Computed values

Crystal, Space group, Case, Method, Remark, Result, measured
Sc2LiO3, No. 71, (011) slab, r2SCAN meta-GGA, -, specific surface energy 1.19 J m-2, -
WGd6O12, No. 148, -, r2SCAN meta-GGA, without scattering by spins, "r2SCAN phonon thermal conductivity in the a direction at 300 K from Boltzmann transport theory 3.64 W m⁻¹ K⁻¹; κ_lat,b (300 K, BTE, r2SCAN) 3.64 W m⁻¹ K⁻¹; lattice thermal conductivity κL in the c direction at 300 K from the phonon BTE with the r2SCAN functional 4.78 W m⁻¹ K⁻¹; κL (avg., isotopically pure, 300 K, r2SCAN-BTE) 4.03 W m⁻¹ K⁻¹; r2SCAN-BTE phonon thermal conductivity at 300 K, maximised over all directions 4.78 W m⁻¹ K⁻¹", -
Sc3Si5, No. 43, -, r2SCAN meta-GGA, -, "width of the hyperbolic energy window 0.00 eV; CIELAB chroma 1; CIE L* 78; CIE a* -1; b* color value (+ yellow, − blue) 1; plasma energy (minimum over polarisation directions) 2.71 eV", -
AuRb2As, No. 63, -, HSE06 with spin-orbit coupling, -, calculated energy gap 1.49 eV, -
HfCl2, P63/mmc, -, r²SCAN+rVV10, -, modulus of rigidity 26 GPa; Young modulus 65 GPa, -
Mn3Te, No. 2, -, r2SCAN meta-GGA, -, modulus of rigidity 19 GPa; Young modulus 51 GPa, -
TiGaLaPbO6, No. 146, -, r²SCANh, -, total magnetic moment per atom 0.00 μB/atom, -
Au3La3As4, No. 220, -, r2SCAN meta-GGA, -, total magnetic moment per atom 0.00 μB/atom, -
SrLaRhTiO6, P21, "gap: HSE06, wavelength: 193, period: 100, width: 30, height: 150", "r²SCAN with the gap of HSE06, with independent particles", -, Re(ñ) of the film at 193 nm 2.57; thin-film extinction coefficient (k) at λ = 193 nm 1.35, -
RaSiI, No. 121, ISPIN = 1, r2SCAN meta-GGA, -, density 4.89 g cm⁻³; cohesive energy 3.63 eV atom⁻¹, -
ordered Mg0.25Cd0.5Zn0.25As, No. 4, temperature: 300, r2SCAN meta-GGA, -, lattice thermal conductivity κL in the c direction at 300 K from the phonon BTE with the r2SCAN functional 1.72 W m⁻¹ K⁻¹, -
InCa2Li, No. 225, -, r2SCAN meta-GGA, -, modulus of rigidity 20 GPa; Young modulus 50 GPa, -
ordered In0.25Ga0.75N, No. 186, -, HSE06 hybrid DFT, -, calculated min. direct gap 2.35 eV; density 6.41 g cm⁻³; energy relative to the most stable decomposition products 47 meV per atom, "In0.25Ga0.75N (alloy, wurtzite, P63mc): band gap = 2.71 eV (film, spectroscopic ellipsometry)"
CdTeO3, No. 61, (100) slab, r²SCAN+rVV10, -, specific surface energy 0.53 J m-2, -
TaNaO3, No. 161, -, DD-RSH-CAM with spin-orbit coupling, -, calculated energy gap 5.47 eV, "TaNaO3 (orthorhombic perovskite, Pnma): band gap = 4.0 eV"
Mg6Se7, No. 164, -, r²SCAN+rVV10, -, bulk modulus K 64 GPa, -